Simulation summary

Q: What does DFT-r2SCAN give for LaMnC₂ (Amm2, #38)?
A: The volume is 14.6 Å³ per atom.

Q: What does DFT-HSE06 give for Al₄P₂Se₃ (Cc, #9)?
A: The net magnetic moment is 0.00 μB per atom.

Q: What does rev-vdW-DF2 give for LiZrNF₂ (P3m1, #156)?
A: The calculated band gap is 3.30 eV.

Q: What does r²SCAN+rVV10 give for rock-salt HoBi?
A: The formation energy is -1.10 eV per atom.
Measurements on it find a formation enthalpy of -220.6 kJ/mol (powder, 298 K, Knudsen effusion mass spectrometry).

Q: What does r²SCAN+rVV10 give for As₈S₁₄ (P1̄, #2)?
A: The volume is 24.4 Å³ per atom.

Q: What does r²SCAN+rVV10 give for Nb₂V₂O₇F₅ (P1, #1)?
A: The net magnetic moment is 0.00 μB per atom.

Q: What does DFT-HSE06 give for Cs2NiAs2 (Cmcm)?
A: The calculated band gap is 1.57 eV.

Q: What does DFT-r2SCAN give for Li₃BiO₄ (I4/mmm, #139)?
A: The volume is 9.9 Å³ per atom.

Task: estimate the evGW0 from PBE result for SiPN3 (Cc).
Answer: least direct gap by evGW0 6.83 eV

Q: What does DFT-r2SCAN give for VCr₄Al₂C₃ (R3̄m, #166) (spin-restricted)?
A: The density is 5.49 g/cm³, the cohesive energy is 5.01 eV/atom and the states at Fermi level is 0.80 per eV per atom.

Q: What does r²SCAN+rVV10 give for ThGeOS₂ (P4/nmm, #129)?
A: The volume is 19.2 Å³ per atom.

Q: What does r²SCAN+rVV10 give for GeNF (Iba2, #45)?
A: The volume is 13.0 Å³ per atom.

Task: estimate the r²SCAN+D4 result for O (C2/m, #12).
Answer: calculated band gap 2.61 eV

Task: estimate the DFT-r2SCAN result for Ta₃Ni₃SiB₂ (P6̄2m, #189).
Answer: shear modulus 152.1 GPa and Young's modulus 383 GPa

Task: estimate the DFT-r2SCAN result for Na₂CdSnTe₄ (I4̄2m, #121).
Answer: density 5.16 g/cm³ and energy above competing phases 20 meV/atom

Q: What does DFT-HSE06 give for LiBiTe2 (I41/amd)?
A: The calculated band gap is 0.63 eV.